Within DFT-LDA, Ga3InP2Sb2 (R3m) is found to have a volume per atom of 25.0 Å³/atom. Within SevenNet-0 (machine-learned potential), cadmium metastannate (Cm) is found to have a frequency of the lowest Γ-point optical mode (negative values denote imaginary frequencies) of 41.40 cm^-1. Experiment gives unstrained InSb (F-43m) a volume of 34.12 Å³/atom (diffraction). Within revPBE+D3(BJ), indium antimonide (Pmmn) ((100) in-plane biaxial strain of -0.5%) is found to have a volume per atom of 27.2 Å³/atom. Within DFT (PBEsol), Pb2CGe (R3m) is found to have a Fermi-level density of states of 0.251 states/eV per atom. Within DFT (PBEsol), Al4P3As (Amm2) (+1.2% strain applied along the [010] axis) (remark: doubtful) is found to have an electron effective mass of 0.30 m0. IrCo3Si8 (C2/m) was studied in PET-OMat-S (machine-learned potential) (remark: without LO-TO splitting), where its highest optical phonon frequency at Γ equals 375 cm^-1. InAlB2N4 (Pm) (+2% biaxial strain in the (010) plane) was studied in HSE06@PBE, where its computed lowest direct band-gap energy E_dir equals 1.678 eV. A 2D sheet of palladium selenite (isotropic in-plane strain of -1.5%) was studied in r2SCAN meta-GGA, where its E_vac − E_CBM equals 4.03 eV. Within DFT (PBEsol), ZnMg5O6 (Cmmm) (at 8 GPa) is found to have a directional harmonic mean hole mass ⟨1/mh*⟩⁻¹ of 0.798 m0. Within r2SCAN meta-GGA, Al4Ga3As7 (R3m) (R3m order with 14% unlike pairs) (remark: doubtful: it includes the strain energy of another functional's geometry) is found to have an E_form of -0.55 eV atom⁻¹. Within LAK, iron(II) telluride (F-43m) (remark: not the ground state) is found to have a computed bandgap of 0.00 eV. Within r2SCAN meta-GGA, B20 chromium monosilicide ((001) in-plane biaxial strain of +3%) is found to have a density of states within about 0.2 eV of the Fermi energy of 1.061 states/eV per atom, a total energy per atom referenced to zero strain of 28.40 meV/atom and an average in-plane normal stress (+ tensile, − compressive) of 11.92 GPa. Within DFT (PBEsol), AlAgSSe (Cc) is found to have a volume per atom of 22.3 Å³/atom. ZnCdS2 (P3m1) was studied in MACE-MPA-0 (machine-learned potential), where its frequency of the lowest Γ-point optical mode (negative values denote imaginary frequencies) equals 54.08 cm^-1. As measured, Pd2Si (P-62m) at ambient pressure has a volume of 13.94 Å³/atom (diffraction). Fe2P-type palladium silicide (at 5 GPa) was studied in PET-MAD-S 1.6 (machine-learned potential), where its volume per atom equals 13.7 Å³/atom. Within LAK, In3Te2S (P-3m1) is found to have a density of states within about 0.2 eV of the Fermi energy of 0.419 states/eV per atom. Within DFT (PBE), SnSi2 (I4/mmm) is found to have a density of states within about 0.2 eV of the Fermi energy of 0.456 states/eV per atom and a mean Fermi speed of 12.47 10⁵ m/s. Within PET-MAD-S 1.6 (machine-learned potential), orthorhombic tungsten diphosphide (+2% strain applied along the [010] axis) is found to have a total energy per atom referenced to zero strain of 6.056 meV/atom and a σ_uniaxial (tensile > 0) of 6.596 GPa. Within DFT (PBE), SnSi4C5 (P3m1) (-3% strain applied along the [1-100] axis) (remark: doubtful: the gap is so narrow that the bands may be inverted) is found to have a directional harmonic mean hole mass ⟨1/mh*⟩⁻¹ of 0.590 m0. Within DFT (PBEsol), GeSi13 (Cm) (-3% biaxial strain in the (001) plane) is found to have a longest center-to-vertex distance in the Ge coordination polyhedron of 2.381 Å and a strain along the (001) plane normal of 2.054 %. Within r2SCAN meta-GGA, Ti2SeS (Pmm2) (+3.6% biaxial (010) strain at constant perpendicular cell length) (remark: doubtful) is found to have a density of states within about 0.2 eV of the Fermi energy of 0.173 states/eV per atom. In6PAs4Sb (Pm) was studied in PET-OMAD-S+D3(BJ) (machine-learned potential), where its VRH shear modulus G equals 23.88 GPa, its Young's modulus (Voigt–Reuss–Hill average) equals 62.88 GPa, its Hill-averaged Poisson ratio equals 0.317, its hardness (Vickers, empirical estimate) equals 3.606 GPa, its speed of sound (longitudinal, polycrystalline) equals 3.959 km s⁻¹ and its vt (polycrystal) equals 2.051 km s⁻¹. Ni3Pd3FeTi (P-4m2) (in the MnFePd3Ni3 lattice) was studied in DFT (PBEsol), where its magnetization M equals 0.62 μB per atom. In3GaTe3Se (Immm) (+1.6% uniaxial strain along [100]) was studied in DFT-LDA, where its computed bandgap equals 0.00 eV.